Q: What does r2SCAN+rVV10 shifted to the HSE06 gap give for Be1 K2 Mg1 P2 (Ibam)?
A: The refractive index extrapolated to infinite wavelength is 2.48, the high-frequency relative permittivity is 6.13, the real part of the complex refractive index at 589 nm is 2.70, the optical anisotropy Δn in the long-wavelength limit is 0.082, the birefringence (λ = 589 nm) is 0.112 and the direct-transition absorption onset at α = 1 × 10⁴ cm⁻¹ is 2.80 eV.

Task: estimate the r2SCAN+rVV10 shifted to the HSE06 gap result for C2H5ClN4 (P2_1/c).
Answer: refractive index extrapolated to infinite wavelength 1.65, high-frequency relative permittivity 2.72, real part of the complex refractive index at 589 nm 1.67, optical anisotropy Δn in the long-wavelength limit 0.185, birefringence (λ = 589 nm) 0.196 and Abbe number 42

Task: estimate the r2SCAN shifted to the HSE06 gap + SOC result for rock-salt RbI.
Answer: refractive index extrapolated to infinite wavelength 1.70, high-frequency relative permittivity 2.88, real part of the complex refractive index at 589 nm 1.74, Abbe number 26, direct-transition absorption onset at α = 1 × 10⁴ cm⁻¹ 4.64 eV and theoretical offset of the absorption onset above the band gap 0.02 eV
In the lab, it shows a refractive index of 1.6474 (at 589.3 nm) and an electronic permittivity of 2.59.

Task: estimate the r2SCAN+rVV10 shifted to the HSE06 gap result for C8H11N3O6S (P-1).
Answer: refractive index extrapolated to infinite wavelength 1.70, high-frequency relative permittivity 2.90, real part of the complex refractive index at 589 nm 1.74, optical anisotropy Δn in the long-wavelength limit 0.241, birefringence (λ = 589 nm) 0.277 and Abbe number 25

Q: What does r2SCAN+rVV10 shifted to the HSE06 gap give for As1 Cs1 Se3 (P2_1)?
A: The refractive index extrapolated to infinite wavelength is 2.49, the high-frequency relative permittivity is 6.19, the real part of the complex refractive index at 589 nm is 3.03, the optical anisotropy Δn in the long-wavelength limit is 0.330, the birefringence (λ = 589 nm) is 0.788 and the direct-transition absorption onset at α = 1 × 10⁴ cm⁻¹ is 2.09 eV.

Task: estimate the r2SCAN+rVV10 shifted to the HSE06 gap result for KTl2GaI4 (P2/m).
Answer: refractive index extrapolated to infinite wavelength 2.28, high-frequency relative permittivity 5.21, real part of the complex refractive index at 589 nm 2.46, optical anisotropy Δn in the long-wavelength limit 0.020, birefringence (λ = 589 nm) 0.023 and direct-transition absorption onset at α = 1 × 10⁴ cm⁻¹ 2.74 eV

Task: estimate the r2SCAN+rVV10 shifted to the HSE06 gap result for BaSn2O2(OH)2 (P21/m).
Answer: refractive index extrapolated to infinite wavelength 2.08, high-frequency relative permittivity 4.34, real part of the complex refractive index at 589 nm 2.22, optical anisotropy Δn in the long-wavelength limit 0.189, birefringence (λ = 589 nm) 0.304 and Abbe number 9.3

Task: estimate the r2SCAN shifted to the HSE06 gap result for alpha-LiSiON.
Answer: refractive index extrapolated to infinite wavelength 1.76, high-frequency relative permittivity 3.11, real part of the complex refractive index at 589 nm 1.78, optical anisotropy Δn in the long-wavelength limit 0.045, birefringence (λ = 589 nm) 0.048 and Abbe number 62

Q: What does r2SCAN+rVV10 shifted to the HSE06 gap give for H1 I2 Tl2 (C2/m)?
A: The refractive index extrapolated to infinite wavelength is 2.41, the high-frequency relative permittivity is 5.81, the real part of the complex refractive index at 589 nm is 2.63, the optical anisotropy Δn in the long-wavelength limit is 0.132, the birefringence (λ = 589 nm) is 0.177 and the direct-transition absorption onset at α = 1 × 10⁴ cm⁻¹ is 2.69 eV.

Task: estimate the r2SCAN+U shifted to the HSE06 gap result for LaFe2PaO8 (I-4m2).
Answer: refractive index extrapolated to infinite wavelength 2.29, high-frequency relative permittivity 5.23, real part of the complex refractive index at 589 nm 2.65, optical anisotropy Δn in the long-wavelength limit 0.222, birefringence (λ = 589 nm) 0.389 and direct-transition absorption onset at α = 1 × 10⁴ cm⁻¹ 2.15 eV

Task: estimate the r2SCAN+rVV10 shifted to the HSE06 gap result for NaTl2In3Cl6 (C2/m).
Answer: refractive index extrapolated to infinite wavelength 2.27, high-frequency relative permittivity 5.15, real part of the complex refractive index at 589 nm 2.53, optical anisotropy Δn in the long-wavelength limit 0.234, birefringence (λ = 589 nm) 0.520 and direct-transition absorption onset at α = 1 × 10⁴ cm⁻¹ 2.34 eV

Task: estimate the r2SCAN+rVV10 shifted to the HSE06 gap result for C5H3N3O2 (P2_1/c).
Answer: refractive index extrapolated to infinite wavelength 1.81, high-frequency relative permittivity 3.27, real part of the complex refractive index at 589 nm 1.86, optical anisotropy Δn in the long-wavelength limit 0.544, birefringence (λ = 589 nm) 0.602 and Abbe number 20

Q: What does r2SCAN+rVV10 shifted to the HSE06 gap give for Cd2 Cl7 K1 Rb2 (I4/mmm)?
A: The refractive index extrapolated to infinite wavelength is 1.69, the high-frequency relative permittivity is 2.87, the real part of the complex refractive index at 589 nm is 1.72, the optical anisotropy Δn in the long-wavelength limit is 0.004, the birefringence (λ = 589 nm) is 0.004 and the Abbe number is 36.

Q: What does r2SCAN+rVV10 shifted to the HSE06 gap give for C4H6CuN6Na2O4 (P2/c)?
A: The refractive index extrapolated to infinite wavelength is 1.72, the high-frequency relative permittivity is 2.94, the real part of the complex refractive index at 589 nm is 1.77, the optical anisotropy Δn in the long-wavelength limit is 0.381, the birefringence (λ = 589 nm) is 0.443 and the Abbe number is 15.

Task: estimate the r2SCAN+rVV10 shifted to the HSE06 gap result for C6H9N2O5P (Cc).
Answer: refractive index extrapolated to infinite wavelength 1.66, high-frequency relative permittivity 2.74, real part of the complex refractive index at 589 nm 1.68, optical anisotropy Δn in the long-wavelength limit 0.229, birefringence (λ = 589 nm) 0.251 and Abbe number 33

Q: What does r2SCAN+rVV10 shifted to the HSE06 gap give for Cs3Rb3MgCl8 (R-3m)?
A: The refractive index extrapolated to infinite wavelength is 1.54, the high-frequency relative permittivity is 2.38, the real part of the complex refractive index at 589 nm is 1.56, the optical anisotropy Δn in the long-wavelength limit is 0.006, the birefringence (λ = 589 nm) is 0.007 and the Abbe number is 50.

Task: estimate the r2SCAN shifted to the HSE06 gap result for Be1 F4 Tl2 (Pnma).
Answer: refractive index extrapolated to infinite wavelength 1.79, high-frequency relative permittivity 3.19, real part of the complex refractive index at 589 nm 1.82, optical anisotropy Δn in the long-wavelength limit 0.007, birefringence (λ = 589 nm) 0.008 and Abbe number 31

Task: estimate the r2SCAN shifted to the HSE06 gap result for Na2LuWO4(PO4) (Ibca).
Answer: refractive index extrapolated to infinite wavelength 1.72, high-frequency relative permittivity 2.95, real part of the complex refractive index at 589 nm 1.74, optical anisotropy Δn in the long-wavelength limit 0.038, birefringence (λ = 589 nm) 0.040 and Abbe number 49

Q: What does r2SCAN+rVV10 shifted to the HSE06 gap give for C2H9NO6P2 (P-1)?
A: The refractive index extrapolated to infinite wavelength is 1.60, the high-frequency relative permittivity is 2.56, the real part of the complex refractive index at 589 nm is 1.61, the optical anisotropy Δn in the long-wavelength limit is 0.037, the birefringence (λ = 589 nm) is 0.037 and the Abbe number is 75.

Q: What does r2SCAN+U shifted to the HSE06 gap give for Al1 Na4 O8 V3 (C2/m)?
A: The refractive index extrapolated to infinite wavelength is 1.91, the high-frequency relative permittivity is 3.67, the real part of the complex refractive index at 589 nm is 1.99, the optical anisotropy Δn in the long-wavelength limit is 0.251, the birefringence (λ = 589 nm) is 0.357 and the Abbe number is 11.

Task: estimate the r2SCAN+U shifted to the HSE06 gap result for Cl6 I2 K3 U1 (C2/m).
Answer: refractive index extrapolated to infinite wavelength 1.87, high-frequency relative permittivity 3.50, real part of the complex refractive index at 589 nm 1.85, optical anisotropy Δn in the long-wavelength limit 0.168, birefringence (λ = 589 nm) 0.403 and direct-transition absorption onset at α = 1 × 10⁴ cm⁻¹ 1.70 eV

Task: estimate the r2SCAN+rVV10 shifted to the HSE06 gap result for La2 Mg1 S4 (Pnma).
Answer: refractive index extrapolated to infinite wavelength 2.22, high-frequency relative permittivity 4.91, real part of the complex refractive index at 589 nm 2.32, optical anisotropy Δn in the long-wavelength limit 0.046, birefringence (λ = 589 nm) 0.059 and Abbe number 16

Task: estimate the r2SCAN shifted to the HSE06 gap result for Ac1 Ba1 F5 (C2/c).
Answer: refractive index extrapolated to infinite wavelength 1.55, high-frequency relative permittivity 2.40, real part of the complex refractive index at 589 nm 1.56, optical anisotropy Δn in the long-wavelength limit 0.016, birefringence (λ = 589 nm) 0.016 and Abbe number 94

Q: What does r2SCAN+rVV10 shifted to the HSE06 gap give for Ca1 Cl6 K2 (C2/m)?
A: The refractive index extrapolated to infinite wavelength is 1.76, the high-frequency relative permittivity is 3.09, the real part of the complex refractive index at 589 nm is 1.82, the optical anisotropy Δn in the long-wavelength limit is 0.483, the birefringence (λ = 589 nm) is 0.601 and the direct-transition absorption onset at α = 1 × 10⁴ cm⁻¹ is 4.06 eV.

Q: What does r2SCAN+rVV10 shifted to the HSE06 gap give for RbSrBr2Cl (Cmcm)?
A: The refractive index extrapolated to infinite wavelength is 1.68, the high-frequency relative permittivity is 2.83, the real part of the complex refractive index at 589 nm is 1.71, the optical anisotropy Δn in the long-wavelength limit is 0.024, the birefringence (λ = 589 nm) is 0.027 and the Abbe number is 40.

Q: What does r2SCAN+U shifted to the HSE06 gap give for Fe5O3F7 (C2)?
A: The refractive index extrapolated to infinite wavelength is 1.91, the high-frequency relative permittivity is 3.63, the real part of the complex refractive index at 589 nm is 2.03, the optical anisotropy Δn in the long-wavelength limit is 0.239, the birefringence (λ = 589 nm) is 0.344 and the direct-transition absorption onset at α = 1 × 10⁴ cm⁻¹ is 1.84 eV.

Task: estimate the r2SCAN shifted to the HSE06 gap result for ThP2O7 (Pa-3).
Answer: refractive index extrapolated to infinite wavelength 1.54, high-frequency relative permittivity 2.37, real part of the complex refractive index at 589 nm 1.55, Abbe number 64, direct-transition absorption onset at α = 1 × 10⁴ cm⁻¹ 7.64 eV and theoretical offset of the absorption onset above the band gap 0.29 eV

Task: estimate the r2SCAN shifted to the HSE06 gap + SOC result for TlAtBr2 (R-3m).
Answer: refractive index extrapolated to infinite wavelength 2.06, high-frequency relative permittivity 4.24, real part of the complex refractive index at 589 nm 2.24, optical anisotropy Δn in the long-wavelength limit 0.579, birefringence (λ = 589 nm) 0.736 and direct-transition absorption onset at α = 1 × 10⁴ cm⁻¹ 2.45 eV

Q: What does r2SCAN+rVV10 shifted to the HSE06 gap give for KGa2Cl7 (Pna21)?
A: The refractive index extrapolated to infinite wavelength is 1.69, the high-frequency relative permittivity is 2.87, the real part of the complex refractive index at 589 nm is 1.72, the optical anisotropy Δn in the long-wavelength limit is 0.002, the birefringence (λ = 589 nm) is 0.002 and the Abbe number is 44.

Q: What does r2SCAN shifted to the HSE06 gap give for Ca1 Ir2 O6 (P-31m)?
A: The refractive index extrapolated to infinite wavelength is 3.21, the high-frequency relative permittivity is 10.3, the real part of the complex refractive index at 589 nm is 2.78, the optical anisotropy Δn in the long-wavelength limit is 1.583, the birefringence (λ = 589 nm) is 1.293 and the direct-transition absorption onset at α = 1 × 10⁴ cm⁻¹ is 1.49 eV.

Q: What does r2SCAN+rVV10 shifted to the HSE06 gap give for C10H10BrNO3S (P-1)?
A: The refractive index extrapolated to infinite wavelength is 1.78, the high-frequency relative permittivity is 3.17, the real part of the complex refractive index at 589 nm is 1.84, the optical anisotropy Δn in the long-wavelength limit is 0.336, the birefringence (λ = 589 nm) is 0.386 and the Abbe number is 16.

Q: What does r2SCAN shifted to the HSE06 gap give for Al1 F5 Li2 (Cmcm)?
A: The refractive index extrapolated to infinite wavelength is 1.34, the high-frequency relative permittivity is 1.79, the real part of the complex refractive index at 589 nm is 1.34, the optical anisotropy Δn in the long-wavelength limit is 0.003, the birefringence (λ = 589 nm) is 0.003 and the Abbe number is 140.